{"compound": "rhombohedral Zr2ZnAl3", "space_group": "R-3m, No. 166", "method": "r2SCAN meta-GGA", "remark": "without LO-TO splitting", "highest phonon wavenumber at q = 0 (without LO–TO splitting) [cm⁻¹]": 469}
{"compound": "monoclinic KAgZn3O4", "space_group": "Cm, No. 8", "method": "DFT (PBEsol)", "remark": "without LO-TO splitting", "highest phonon wavenumber at q = 0 (without LO–TO splitting) [cm⁻¹]": 580}
{"compound": "pyrite-type lead dioxide", "space_group": "Pa-3, No. 205", "system": "applied [110]–[001] shear of +1.5%", "method": "PET-MAD-S 1.6+D3(BJ) (machine-learned potential)", "remark": "without LO-TO splitting", "highest phonon wavenumber at q = 0 (without LO–TO splitting) [cm⁻¹]": 554, "lab value": "unstrained PbO2 (P42/mnm): highest zone-centre phonon = 653 cm⁻¹ (Raman)"}
{"compound": "rhombohedral InGeSb2", "space_group": "R-3m, No. 166", "method": "HISS", "remark": "without LO-TO splitting", "highest phonon wavenumber at q = 0 (without LO–TO splitting) [cm⁻¹]": 132}
{"compound": "rhombohedral Al7P4Sb3", "space_group": "R3m, No. 160", "method": "SevenNet-0 (machine-learned potential)", "remark": "without LO-TO splitting", "highest phonon wavenumber at q = 0 (without LO–TO splitting) [cm⁻¹]": 420}
{"compound": "orthorhombic CuGaSn", "space_group": "Fmmm, No. 69", "method": "DFT (PBEsol)", "remark": "without LO-TO splitting", "highest phonon wavenumber at q = 0 (without LO–TO splitting) [cm⁻¹]": 190}
{"compound": "rhombohedral Ca2TeI2", "space_group": "R-3m, No. 166", "method": "rVV10", "remark": "without LO-TO splitting", "highest phonon wavenumber at q = 0 (without LO–TO splitting) [cm⁻¹]": 219}
{"compound": "trigonal Sn2Sb2STe4", "space_group": "P-3m1, No. 164", "method": "r²SCAN+rVV10", "remark": "without LO-TO splitting", "highest phonon wavenumber at q = 0 (without LO–TO splitting) [cm⁻¹]": 196}
{"compound": "monoclinic Ba2N2F", "space_group": "C2/c, No. 15", "method": "r2SCAN meta-GGA", "remark": "without LO-TO splitting", "highest phonon wavenumber at q = 0 (without LO–TO splitting) [cm⁻¹]": 1314}
{"compound": "orthorhombic BaAg2As4", "space_group": "Fddd, No. 70", "system": "at the lattice parameters of BaAg2P4", "method": "DFT (PBEsol)", "remark": "without LO-TO splitting", "highest phonon wavenumber at q = 0 (without LO–TO splitting) [cm⁻¹]": 239}
{"compound": "rhombohedral TiNbC2", "space_group": "R3m, No. 160", "method": "SevenNet-0 (machine-learned potential)", "remark": "without LO-TO splitting", "highest phonon wavenumber at q = 0 (without LO–TO splitting) [cm⁻¹]": 656}
{"compound": "Sr2Au2NiO2Se2", "space_group": "I4/mmm", "method": "r2SCAN meta-GGA", "remark": "doubtful; without LO-TO splitting", "highest phonon wavenumber at q = 0 (without LO–TO splitting) [cm⁻¹]": 430}
{"compound": "rhombohedral CdTlAs3O6", "space_group": "R3, No. 146", "method": "DFT (PBEsol)", "remark": "without LO-TO splitting", "highest phonon wavenumber at q = 0 (without LO–TO splitting) [cm⁻¹]": 781}
{"compound": "rhombohedral barium metasilicate (BaSiO3)", "space_group": "R-3m, No. 166", "system": "uniaxial [1-100] strain of -3%", "method": "r2SCAN meta-GGA", "remark": "without LO-TO splitting", "highest phonon wavenumber at q = 0 (without LO–TO splitting) [cm⁻¹]": 812}
{"compound": "monoclinic Na2YBiO4", "space_group": "P2/m, No. 10", "system": "P = 5 GPa", "method": "r2SCAN meta-GGA", "remark": "without LO-TO splitting", "highest phonon wavenumber at q = 0 (without LO–TO splitting) [cm⁻¹]": 500}
{"compound": "SrAg2PbS4", "space_group": "I-42m", "system": "-0.75% uniaxial strain along [100]", "method": "PET-MAD-S 1.6 (machine-learned potential)", "remark": "without LO-TO splitting", "highest phonon wavenumber at q = 0 (without LO–TO splitting) [cm⁻¹]": 321}